Q: What does MACE-MPA-0 (machine-learned potential) give for PtIrGeSi (Pmn2_1) (remark: without LO-TO splitting)?
A: The highest zone-center phonon frequency is 376 cm-1.

Task: estimate the PET-MAD-S 1.6 (machine-learned potential) result for Pb2NI (R-3m).
Answer: formation energy 0.03 eV/atom

Q: What does DFT-PBE give for Be3CuO4 (Amm2)?
A: The density of states within about 0.2 eV of the Fermi level is 0.310 states/eV per atom, the spin polarisation near the Fermi level is -78.74 % and the largest spin moment on one atom is 0.572 μB.

Task: estimate the DFT-PBEsol result for LiSbS2 (C2/c) (remark: doubtful).
Answer: mean distance to the nearest neighbour 2.604 Å

Q: What does DFT-HSE06 give for Ca2ScTaO6 (Pmm2)?
A: The calculated smallest direct gap is 4.583 eV.

Task: estimate the PET-OMAD-S (machine-learned potential) result for Si8C7Ge (Pm).
Answer: bulk modulus 184 GPa

Task: estimate the DFT (LDA) result for YAlN2 (P3m1).
Answer: hole mass (harmonic mean over directions) 2.010 m_e

In the lab, CaCuP (hexagonal, planar Cu-P sheets, P63/mmc) shows a band gap of 0.9 eV (film, optical transmission and reflection).
Task: estimate the rev-vdW-DF2 result for CaCuP (P6_3/mmc) (+3% uniaxial strain along [0001]).
Answer: calculated band gap 0.00 eV

Q: What does MACE-MPA-0 (machine-learned potential) give for GeSiN2O (Cm)?
A: The formation energy is -1.18 eV/atom.

Q: What does WC give for K2CoNiF6 (P4/mmm) (remark: doubtful: a missing or small moment may come from starting with too little spin, or none)?
A: The formation energy is -2.14 eV/atom.

Q: What does DFT-PBEsol give for La2ReO5 (P4/n) (remark: doubtful)?
A: The hole mass (harmonic mean over directions) is 2.068 m_e.

When Sn (Fd-3m) is measured, the volume is 34.19 Å³/atom (diffraction).
Task: estimate the DFT-PBE result for α-Sn.
Answer: volume 36.8 Å³/atom

Q: What does DFT-PBE give for Pb3HgMgTe5 (R3m) (at 6 GPa)?
A: The volume is 28.9 Å³/atom.

Q: What does DFT-PBEsol give for a sheet of BiSbSe2Te?
A: The electron affinity is 4.77 eV.

Task: estimate the WC result for BaSnSTe (Pmm2).
Answer: volume 33.2 Å³/atom

Experiment gives C (Fd-3m) a smallest direct gap of 7.3 eV (diamond, 298 K).
Task: estimate the r2SCAN+D3(BJ) result for cubic diamond (C).
Answer: calculated smallest direct gap 5.912 eV

Task: estimate the rSCAN result for Pb2NbSnO6 (P4/mmm).
Answer: calculated band gap 0.00 eV

In the lab, PbSe (Fm-3m) shows an electron mass of 0.07 m_e (300 K).
Task: estimate the DFT-PBE result for rock salt PbSe (Fm-3m).
Answer: mean electron effective mass 0.13 m_e

Task: estimate the DFT-PBEsol result for Au2ZnGeS4 (I-42m) (at 3 GPa).
Answer: lattice constant a 5.289 Å, density 6.791 g/cm³, mean distance to the nearest neighbour 2.308 Å, shortest distance from S to its first shell of neighbours 2.252 Å, longest distance from S to its first shell of neighbours 2.444 Å and change in volume -3.495 %

Q: What does DFT-r2SCAN give for CaCdCoAs2 (I-4m2)?
A: The net magnetic moment is 0.00 μB/atom.

Q: What does MACE-MPA-0+D3(BJ) (machine-learned potential) give for CdHg2ZnTe4 (Pmm2) (-2.4% uniaxial strain along [001])?
A: The energy relative to the unstrained cell is 1.193 meV/atom and the uniaxial stress, positive in tension is -0.454 GPa.

Task: estimate the HSE06@PBE result for HfZr3O8 (Pm) (-2.4% biaxial strain in the (001) plane).
Answer: calculated band gap 6.21 eV

When MgGeO3 (ilmenite structure, R-3) is measured, the longitudinal speed of sound is 7.97 km/s (polycrystal) and the transverse speed of sound is 4.21 km/s (polycrystal).
Task: estimate the MACE-MPA-0 (machine-learned potential) result for MgGeO3 (R32).
Answer: elastic constant C44 90.81 GPa, Poisson's ratio (Hill average) 0.264, longitudinal speed of sound in a polycrystal 7.746 km/s, transverse speed of sound in a polycrystal 4.389 km/s and elastic Debye temperature 674.0 K

Q: What does MACE-MPA-0 (machine-learned potential) give for Zn2SeTe (P2)?
A: The lowest optical phonon at the zone centre (negative if imaginary) is 49.77 cm⁻¹.